DFT results

SevenNet-0 (machine-learned potential) gives PtYPO (P4/nmm, tetragonal) (remark: doubtful: it relaxed to a cell whose proportions differ from the given one's by over 8%) a volume per atom of 17.0 A^3/atom.

vdW-DF-cx predicts that Sn5Te6 (R-3m) has a volume per atom of 31.9 A^3/atom.

DFT-LDA predicts that CoIr<sub>3</sub>Ru<sub>3</sub> (Cm, monoclinic) (magnetic configuration: parallel) has a volume per atom of 13.1 A^3/atom.

r2SCAN meta-GGA predicts that TiSnO4 (I-4m2) has a volume per atom of 12.7 A^3/atom.

r2SCAN meta-GGA gives GaPd<sub>6</sub>Mg (P4/mmm, tetragonal) a volume per atom of 15.0 A^3/atom.

DFT-LDA predicts that SrGe<sub>2</sub>I<sub>6</sub> (C2/m, monoclinic) ((001)-plane biaxial strain: +2%) has a volume per atom of 37.0 A^3/atom.

PET-OMat-S (machine-learned potential) predicts that GaNiSe<sub>2</sub> (P-4m2, tetragonal) (external pressure of 3 GPa) has a volume per atom of 20.8 A^3/atom.

DFT (PBEsol) predicts that PtAuPd<sub>6</sub> (P4/mmm, tetragonal) has a volume per atom of 14.9 A^3/atom.

AM05 gives 2H-CuScO<sub>2</sub> a volume per atom of 12.7 A^3/atom. Experiment gives it a volume of 12.74 Å³/atom (290 K, diffraction).

PET-OMAD-S+D3(BJ) (machine-learned potential) gives C<sub>2</sub>MgN<sub>2</sub>Se<sub>2</sub> (P2<sub>1</sub>/c, monoclinic) (external pressure of 4.5 GPa) a volume per atom of 15.3 A^3/atom.

DFT (PBEsol) predicts that PuSe2 (P4/nmm) (+1.5% biaxial strain in the (001) plane) has a volume per atom of 22.4 A^3/atom.

r2SCAN meta-GGA gives Mg<sub>3</sub>N<sub>2</sub> (P-3m1, trigonal) a volume per atom of 11.4 A^3/atom.

PBEsol+D3 predicts that CS<sub>14</sub> (R-3m, rhombohedral) (external pressure of 1.5 GPa) has a volume per atom of 21.6 A^3/atom. As measured, CS14 (R-3m) at ambient pressure has a volume of 25.30 Å³/atom (diffraction).

DFT (PBEsol) gives tetragonal WO3 (P4/ncc) (+1.5% uniaxial strain along [001]) a volume per atom of 13.7 A^3/atom. As measured, unstrained WO3 (P4/ncc) has a volume of 13.74 Å³/atom (diffraction).

HSE06 hybrid DFT predicts that SrHOCl (P6<sub>3</sub>mc, hexagonal) ((11-20)-plane biaxial strain: +0.75%) has a volume per atom of 19.0 A^3/atom.

r2SCAN+D4 predicts that InCuSbSe<sub>4</sub> (Imma, orthorhombic) has a volume per atom of 24.3 A^3/atom.